Calculations on Hf$_{2}$RhZn (Fm$\bar{3}$m, #225) with r²SCAN (remark: doubtful) yield a volume of 17.6 Å3/atom.

With PET-MAD-S 1.6 (machine-learned potential), we obtain for ordered SiTe$_{0.5}$S$_{1.5}$ (C2, #5) a volume of 25.5 Å3/atom.

Calculations on ordered Al$_{0.5}$In$_{0.5}$NbO$_{4}$ (P2, #3) with HSE06 yield a volume of 11.0 Å3/atom.

With HISS, we obtain for CaTiCu$_{2}$Ge (I$\bar{4}$m2, #119) a volume of 17.8 Å3/atom.

Calculations on Y$_{3}$Ni$_{2}$Au (P4/mmm, #123) with r²SCAN yield a volume of 20.5 Å3/atom.

With PET-OMat-S (machine-learned potential), we obtain for SrCu$_{2}$SiS$_{3}$Se (P1, #1) (+0.8% equibiaxial strain in (001)) a volume of 21.8 Å3/atom.

Calculations on ScGaAl2N4 (P2/m) with MACE-MPA-0+D3(BJ) (machine-learned potential) yield a volume of 9.3 Å3/atom.

Calculations on CaAg$_{5}$In (I$\bar{4}$m2, #119) with HSE06 yield a volume of 20.7 Å3/atom.

Calculations on ordered Al$_{0.6}$In$_{0.4}$P$_{0.8}$Sb$_{0.2}$ (P1, #1) with GGA-PBEsol yield a volume of 23.8 Å3/atom.

Calculations on ordered In$_{0.5}$Ga$_{0.5}$P$_{0.25}$Sb$_{0.75}$ (Cm, #8) (external pressure of 3 GPa) with LDA yield a volume of 27.0 Å3/atom.

With GGA-PBEsol, we obtain for Ba$_{2}$BiInS$_{5}$ (Cmc2$_{1}$, #36) a volume of 26.5 Å3/atom. Measurements on it find a volume of 27.36 Å³/atom (293 K, diffraction).

Calculations on TiWS$_{2}$Te$_{2}$ (P3m1, #156) with HSE06+D3(BJ) yield a volume of 20.5 Å3/atom.

Calculations on RuNi$_{2}$Ge$_{3}$ (P4/mmm, #123) with GGA-PBEsol yield a volume of 12.9 Å3/atom.

With GGA-PBEsol, we obtain for ordered Sc$_{0.5}$In$_{0.25}$Al$_{0.25}$N (Pm, #6) ([010] axis strained uniaxially by +2%) a volume of 13.3 Å3/atom.

With TPSS, we obtain for LiCaP (P63/mmc) a volume of 19.2 Å3/atom.

With PET-OMAD-S (machine-learned potential), we obtain for tungsten trioxide (WO$_{3}$) (Pbcm, #57) a volume of 13.9 Å3/atom. As measured, WO3 (P21/c) has a volume of 13.24 Å³/atom (diffraction).

With AM05, we obtain for Li2Al2Se3Te (C2) a volume of 24.9 Å3/atom.

Calculations on cubic Laves phase NbCr$_{2}$ ([001] axis strained uniaxially by -1.6%) with PET-OMat-S (machine-learned potential) yield a volume of 13.9 Å3/atom. Experimentally, unstrained NbCr2 (Fd-3m) has a volume of 14.13 Å³/atom (diffraction).

With HSE06, we obtain for In$_{2}$Al$_{2}$N$_{3}$As (Pm, #6) a volume of 15.4 Å3/atom.

With HSE06, we obtain for HfAl$_{5}$ (Cmmm, #65) a volume of 16.9 Å3/atom.

With LDA, we obtain for Ga2AlPAs2 (Cm) a volume of 21.4 Å3/atom.

Calculations on MgYAu$_{2}$Cd$_{2}$ (P$\bar{3}$m1, #164) (+1.5% equibiaxial strain in (0001)) with PET-MAD-S 1.6 (machine-learned potential) yield a volume of 21.4 Å3/atom.

Calculations on LiO8 (Cm) with rev-vdW-DF2 yield a volume of 10.6 Å3/atom.

Calculations on LaY$_{4}$Si$_{2}$O$_{12}$ (C2/m, #12) with r²SCAN yield a volume of 12.6 Å3/atom.